Computed values

Ru5Ni [Pmn21] was studied in GGA-PBE, where its a-axis length equals 2.711 Å, its cell length b equals 12.73 Å, its lattice constant c equals 4.651 Å, its ρ_calc equals 11.67 g/cm^3, its mean NN distance equals 2.623 Å and its shortest interatomic distance d_min equals 2.606 Å.
A Fe substitutional on Co (site 2 of 2) in LiCo2O4 [P2/m] (dopant: Fe, 25%) was studied in GGA-PBE, where its a-axis length equals 4.857 Å, its cell length b equals 2.830 Å, its lattice constant c equals 5.184 Å, its average bond length at the dopant site (6 nearest neighbors) equals 1.880 Å and its relative variation of the volume per atom equals 0.547 %.
Ga2SeS [P-3m1] was studied in PBE+D3(BJ), where its a-axis length equals 3.680 Å, its lattice constant c equals 15.66 Å, its ρ_calc equals 4.529 g/cm^3, its mean NN distance equals 2.408 Å and its average interlayer spacing equals 7.829 Å.
Within GGA-PBE, a H substitutional on O in zinc chromite [I41/amd] (sublattice concentration 1/16) is found to have an a-axis length of 5.935 Å, a lattice constant c of 8.335 Å, an average bond length at the dopant site (4 nearest neighbors) of 1.980 Å and a relative variation of the volume per atom of -0.702 %.
MnB2 [P6/mmm] was studied in GGA-PBEsol, where its a-axis length equals 2.987 Å and its lattice constant c equals 2.882 Å. In the lab, MnB2 (P6/mmm) shows a = 3.006, c = 3.038 Å (powder, 300 K, X-ray diffraction).
Within LDA, a P substitutional on C in Hf3CN2 [P-3m1] (sublattice concentration 1/4) is found to have an a-axis length of 3.230 Å, a lattice constant c of 7.861 Å, an average bond length at the dopant site (6 nearest neighbors) of 2.403 Å and a relative variation of the volume per atom of 3.489 %.
Within GGA-PBEsol, a Cu substitutional on Pd in PdZnP4 [Pc] (sublattice concentration 1/4) is found to have an a-axis length of 5.940 Å, a cell length b of 4.853 Å, a lattice constant c of 7.521 Å, an average bond length at the dopant site (6 nearest neighbors) of 2.518 Å and a relative variation of the volume per atom of -0.296 %.
B substituting for Si (site 1 of 5) in CSi5 [P-6m2] (3.33% B) was studied in r²SCAN, where its a-axis length equals 3.525 Å, its lattice constant c equals 18.01 Å, its mean dopant–nearest-neighbour distance equals 1.692 Å and its relative variation of the volume per atom equals -3.130 %.